InNbS₄ (P6̄m2, #187), under uniaxial strain of +3% in the [112̄0] direction
functional: PBE+D3(BJ)
N(E) within ~0.2 eV of E_F: 1.026 states/eV per atom
strain energy: 3.751 meV atom⁻¹
stress along the uniaxial loading direction (positive for tension): 2.040 GPa

Ag₅Ti₂F₁₃ (C2/m, #12), +1.5% biaxial strain parallel to (001), zero out-of-plane strain
functional: HSE06 hybrid DFT
calculated lowest direct band-gap energy E_dir: 3.700 eV

In₃Al₃N₄Sb₂ (P3m1, #156)
functional: PET-OMAD-S (machine-learned potential)
min. optical phonon freq. at Γ (imag. as negative): -30.89 cm^-1

HgPbBi₂ (P3m1, #156)
functional: PW91
remark: doubtful
Fermi velocity averaged over the Fermi surface: 4.092 10⁵ m/s

Rb₄NiFe₂O₆ (C2/m, #12)
functional: PBE+U
cell length a: 9.684 Å
b lattice parameter: 6.426 Å
lattice constant c: 8.081 Å
lattice angle β of the conventional cell: 91.00 deg

SnPbSeTe (P4/mmm), -1.5% uniaxial strain along [001]
functional: DFT-LDA
strain energy: 3.098 meV atom⁻¹
stress along the uniaxial loading direction (positive for tension): -2.359 GPa

ZnCd3Te4 (P-43m)
functional: DFT (PBEsol)
average volume per atom: 32.5 Å³/atom

Heusler TiAlRu2 (Fm-3m)
functional: r2SCAN meta-GGA
second-order elastic constant C44: 99.14 GPa
Poisson's ratio (Voigt–Reuss–Hill average): 0.307
longitudinal sound speed in the polycrystalline material: 6.608 km/s
polycrystalline transverse sound velocity: 3.488 km/s
θ_D from elastic constants: 483.0 K

GeSi₅N₈ (I4̄, #82), (001)-plane biaxial strain: +1.6%
functional: DFT (PBE)
average volume per atom: 10.2 Å³/atom

PbGe₇ (I4̄2m, #121)
functional: MACE-MPA-0 (machine-learned potential)
remark: without LO-TO splitting
highest Γ-point phonon frequency: 250 cm^-1

Al₃P₂As (P3m1, #156), under uniaxial strain of +1% in the [0001] direction
functional: HSE06@PBE
calculated lowest direct band-gap energy E_dir: 2.603 eV

GaAlPSb (R3m), +2% biaxial strain in the (0001) plane
functional: MACE-MPA-0 (machine-learned potential)
strain energy: 7.817 meV atom⁻¹
mean biaxial stress (tension positive): 2.474 GPa

K2NiF4-type Sr₂SnO₄ (I4/mmm, #139), (100)-plane biaxial strain: -2%
functional: DFT (PBEsol)
lattice constant c: 12.30 Å
ρ: 5.930 g cm⁻³
mean NN distance: 2.107 Å
shortest Sn–neighbor distance in the first coordination shell: 1.987 Å
maximum distance from Sn to its first-shell neighbors: 2.051 Å
out-of-plane strain normal to (100): 1.171 %
experiment: unstrained Sr2SnO4 (K2MgF4 type, I4/mmm): a = 4.037, c = 12.53 Å

KHF₂ (I4/mcm, #140), (110)-plane biaxial strain: +2.4%
functional: DFT-LDA
cell length a: 5.488 Å
lattice constant c: 6.663 Å
ρ: 2.587 g cm⁻³
mean NN distance: 1.524 Å
shortest K–neighbor distance in the first coordination shell: 2.661 Å
maximum distance from K to its first-shell neighbors: 2.695 Å
experiment: unstrained KHF2 (tetragonal, I4/mcm): a = 5.67, c = 6.81 Å, density 2.37 g/cm³ (298 K)

NiO₈Cl₂, sheet, under an in-plane biaxial strain of +1%
functional: RPBE+U
conduction band minimum below the vacuum level: 4.51 eV

Mn₅NiSnGe (Amm2, #38)
functional: DFT (PBE)
average volume per atom: 12.9 Å³/atom

CdB₂HfO₆ (R3̄, #148), under 6 GPa pressure
functional: SevenNet-0 (machine-learned potential)
average volume per atom: 10.7 Å³/atom

Ba₂TiSnO₆ (Pmm2, #25)
functional: DFT (PBE)
CBM effective mass: 0.36 m0

Mo₃Co₂Ni (Cmmm, #65)
functional: DFT (PBEsol)
average volume per atom: 12.6 Å³/atom

Ni₃Ag₃Sn₂ (P4mm, #99)
functional: r2SCAN meta-GGA
calculated band-gap energy: 0.00 eV

Li₂TaSbO₆ (R3, #146)
functional: DFT (PBE)
remark: doubtful
hole eff. mass (directional harmonic avg.): 2.277 m0

Rb₂PtS₂ (Immm, #71), under uniaxial strain of -1.2% in the [100] direction
functional: CHGNet 0.3.0 (machine-learned potential)
strain energy: 0.779 meV atom⁻¹
stress along the uniaxial loading direction (positive for tension): -0.755 GPa

CuI, sheet, uniaxial strain of +1.5% in the sheet plane, transverse to the shortest primitive vector
functional: GLLB-SC
calculated band-gap energy: 4.20 eV

Cd₄S₂SeTe (Pm, #6)
functional: DFT (PBEsol)
cell length a: 7.011 Å
b lattice parameter: 4.287 Å
lattice constant c: 7.413 Å
ρ: 5.369 g cm⁻³
mean NN distance: 2.575 Å
lattice angle β of the conventional cell: 90.01 deg

SiSn (R3̄m, #166), (112̄0)-plane biaxial strain: +2%
functional: GFN1-xTB (tight binding)
remark: without LO-TO splitting
highest Γ-point phonon frequency: 464 cm^-1

NaBiO₂ (C2/m, #12)
functional: DFT-LDA
average volume per atom: 16.3 Å³/atom
experiment: NaBiO2 (C2/c): volume 15.60 Å³/atom (diffraction)

GeSi₃O₈ (P312, #149)
functional: DFT (PBEsol)
energy per atom referenced to the P3 atomic arrangement: -0.538 meV atom⁻¹

MgCd₅O₆ (P3m1, #156)
functional: MACE-MPA-0 (machine-learned potential)
average volume per atom: 16.3 Å³/atom

CdHgTe₂ (P4̄m2, #115), (100)-plane biaxial strain: -1%
functional: SevenNet-0+D3(BJ) (machine-learned potential)
strain energy: 1.005 meV atom⁻¹
mean biaxial stress (tension positive): -0.452 GPa

Sn₃SiC₄ (Amm2, #38), ordered Imm2 structure
functional: DFT (PBEsol)
remark: doubtful: it includes the strain energy of another functional's geometry
formation energy per atom: 0.59 eV/atom

Pd₄Ag₅Sn₃ (P3m1, #156)
functional: DFT (PBE)
calculated band-gap energy: 0.00 eV

Pb₇S₄Se₃ (R3̄m, #166), ordered R3̄m structure with 43% unlike-atom pairs
functional: DFT (PBE)
formation energy per atom: -0.56 eV/atom